First-principles data

Calculations on orthorhombic MnFe2 (Cmcm, no. 63) (+2.4% biaxial strain in the (100) plane) with HSE yield a density of states within about 0.2 eV of the Fermi level of 0.766 states/eV per atom, an energy relative to the unstrained cell of 23.39 meV/atom and a mean in-plane stress, positive in tension of 14.90 GPa. With LDA (VWN), we obtain for HfCuP (P-6m2) a density of states within about 0.2 eV of the Fermi level of 0.099 states/eV per atom. Calculations on CdNbPt2 (P4/mmm) with r²SCAN yield a density of states within about 0.2 eV of the Fermi level of 0.384 states/eV per atom and a mean Fermi velocity of 6.500 10⁵ m/s. Calculations on tetragonal CaAgCdSi2 (I-4m2, no. 119) with mBEEF yield a density of states within about 0.2 eV of the Fermi level of 0.179 states/eV per atom. Calculations on cubic Sc3GaO (Pm-3m, no. 221) with DFT-LDA yield a density of states within about 0.2 eV of the Fermi level of 0.540 states/eV per atom, a shear modulus (Hill average) of 78.89 GPa, a Young's modulus (Hill average) of 195.2 GPa, an elastic constant C11 of 242.8 GPa, an elastic constant C12 of 64.57 GPa and an elastic constant C44 of 72.72 GPa. Calculations on trigonal AsP (P-3m1, no. 164) with rVV10 yield a density of states within about 0.2 eV of the Fermi level of 0.148 states/eV per atom. With r²SCAN, we obtain for hexagonal LuNiZn4 (P-6m2, no. 187) a density of states within about 0.2 eV of the Fermi level of 0.462 states/eV per atom, a Drude plasma energy (mean over directions) of 4.855 eV, a Drude plasma energy (in the basal plane) of 4.497 eV, a Drude plasma energy (along c) of 5.502 eV, a resistivity times mean free path, ρλ (mean over directions) of 12.43 10⁻¹⁶ Ω m² and a resistivity times mean free path, ρλ (in the basal plane) of 13.76 10⁻¹⁶ Ω m². With r2SCAN+rVV10, we obtain for rhombohedral RuNi2Ge4 (R-3m, no. 166) a density of states within about 0.2 eV of the Fermi level of 0.483 states/eV per atom. Calculations on tetragonal HfNi2Si2 (I4/mmm, no. 139) with TM yield a density of states within about 0.2 eV of the Fermi level of 0.541 states/eV per atom. Calculations on Ti3IrCo2 (P4/mmm) with PBEsol+SOC yield a density of states within about 0.2 eV of the Fermi level of 1.123 states/eV per atom, a largest spin moment on one atom of 0.650 μB and a largest orbital moment on one atom, in size of 0.027 μB. Calculations on cubic Sc2IrAg (Fm-3m, no. 225) (on the lattice of Sc2IrCu) with DFT-LDA yield a density of states within about 0.2 eV of the Fermi level of 0.599 states/eV per atom and a mean Fermi velocity of 4.823 10⁵ m/s. Calculations on AuPd3 (Pmm2) with r²SCAN yield a density of states within about 0.2 eV of the Fermi level of 1.594 states/eV per atom and a mean Fermi velocity of 2.232 10⁵ m/s. With r²SCAN, we obtain for rhombohedral ordered Sn0.4Ge0.2Si0.4 (R-3m, no. 166) (-1.6% biaxial strain in the (0001) plane) a density of states within about 0.2 eV of the Fermi level of 0.121 states/eV per atom, an energy relative to the unstrained cell of 5.724 meV/atom and a mean in-plane stress, positive in tension of -2.182 GPa. With rVV10, we obtain for trigonal Zr2SnSe3Te3 (P3m1, no. 156) (on the lattice of Zr2TiSe3Te3) a density of states within about 0.2 eV of the Fermi level of 0.418 states/eV per atom. Calculations on hexagonal MgSrCu2 (P6_3/mmc, no. 194) with SG4 yield a density of states within about 0.2 eV of the Fermi level of 0.466 states/eV per atom. With HSE, we obtain for tetragonal Si7C (P-4m2, no. 115) (at 15 GPa) a density of states within about 0.2 eV of the Fermi level of 0.017 states/eV per atom. With optPBE-vdW, we obtain for tetragonal Hf5Pt3 (P-4m2, no. 115) (+2% uniaxial strain along [001]) a density of states within about 0.2 eV of the Fermi level of 0.751 states/eV per atom, an energy relative to the unstrained cell of 6.201 meV/atom and a uniaxial stress, positive in tension of 4.999 GPa. With OFR2, we obtain for hexagonal Zr3CuAl3Sn2 (P-62m, no. 189) (remark: doubtful: the average over energy may be far from the value at the Fermi level itself, and can even change the other way) a density of states within about 0.2 eV of the Fermi level of 0.239 states/eV per atom. Calculations on tetragonal BaPt2Cu2 (I4/mmm, no. 139) with HSE12 yield a density of states within about 0.2 eV of the Fermi level of 0.220 states/eV per atom. With r²SCAN, we obtain for In (I4/mmm) (+1.5% biaxial strain in the (100) plane) a density of states within about 0.2 eV of the Fermi level of 0.404 states/eV per atom, a mean Fermi velocity of 16.41 10⁵ m/s, a Drude plasma energy (mean over directions) of 10.51 eV, a resistivity times mean free path, ρλ (mean over directions) of 7.458 10⁻¹⁶ Ω m² and a mean in-plane stress, positive in tension of 1.027 GPa. Experimentally, unstrained In (I4/mmm) has a plasma energy of 10.9 eV (unrestricted Drude plus two-Lorentz fit). Calculations on WVC2 (R-3m) (on the lattice of WTiC2) with HSE yield a density of states within about 0.2 eV of the Fermi level of 0.446 states/eV per atom and a mean Fermi velocity of 6.947 10⁵ m/s. Calculations on tetragonal Hf2CN (I4_1/amd, no. 141) with TM yield a density of states within about 0.2 eV of the Fermi level of 0.212 states/eV per atom. With AM05, we obtain for tetragonal RuO2 (P4_2/mnm, no. 136) (+1.5% uniaxial strain along [100], other dimensions held) a density of states within about 0.2 eV of the Fermi level of 0.605 states/eV per atom, an energy relative to the unstrained cell of 2.323 meV/atom and a uniaxial stress, positive in tension of 4.693 GPa. Calculations on hexagonal Hf2BiN (P6_3/mmc, no. 194) with optB88-vdW yield a density of states within about 0.2 eV of the Fermi level of 0.515 states/eV per atom. Calculations on Ni2GaAl (P63/mmc) with SCAN yield a density of states within about 0.2 eV of the Fermi level of 0.431 states/eV per atom. With optB88-vdW, we obtain for trigonal ZrPt2Se4Te2 (P-3m1, no. 164) a density of states within about 0.2 eV of the Fermi level of 0.302 states/eV per atom. With r²SCAN, we obtain for monoclinic ScMo5 (C2/m, no. 12) (+0.75% biaxial strain in the (001) plane) a density of states within about 0.2 eV of the Fermi level of 0.656 states/eV per atom, an energy relative to the unstrained cell of 2.212 meV/atom and a mean in-plane stress, positive in tension of 2.874 GPa. With GGA-PBEsol, we obtain for WPd3 (I4/mmm) (-1% uniaxial strain along [110]) a density of states within about 0.2 eV of the Fermi level of 0.636 states/eV per atom, a mean Fermi velocity of 3.982 10⁵ m/s, an energy relative to the unstrained cell of 1.467 meV/atom and a uniaxial stress, positive in tension of -3.347 GPa. With r²SCAN, we obtain for MAX-phase Mo2GaC (+2% biaxial strain in the (0001) plane) a density of states within about 0.2 eV of the Fermi level of 0.541 states/eV per atom, an energy relative to the unstrained cell of 6.764 meV/atom and a mean in-plane stress, positive in tension of 4.049 GPa. With DFT-LDA, we obtain for tetragonal TiIrRhIn (I-4m2, no. 119) a density of states within about 0.2 eV of the Fermi level of 0.302 states/eV per atom and a mean Fermi velocity of 6.327 10⁵ m/s. Calculations on trigonal Hf2Zr2O (P-3m1, no. 164) with WC yield a density of states within about 0.2 eV of the Fermi level of 0.835 states/eV per atom. With AM05, we obtain for tetragonal SrCuRuGe2 (I-4m2, no. 119) a density of states within about 0.2 eV of the Fermi level of 0.626 states/eV per atom.